## Ga1 S9 Sb1 Sm4 (space group Aea2)
BEEF-vdW results
energy of formation: -1.59 eV/atom

## CeB4 (space group P4/mbm)
HSEsol results
volume: 10.6 Å³/atom
expt.: volume = 10.64 Å³/atom (diffraction)

## Fe1 Ge1 H6 O6 (space group P1)
r²SCAN+D3 results
remark: D3 may have made this false
spin moment of Fe: 3.47 μB

## monazite cerium phosphate
PBE+D3 results
bulk modulus: 112 GPa
expt.: bulk modulus = 121 GPa (polycrystal)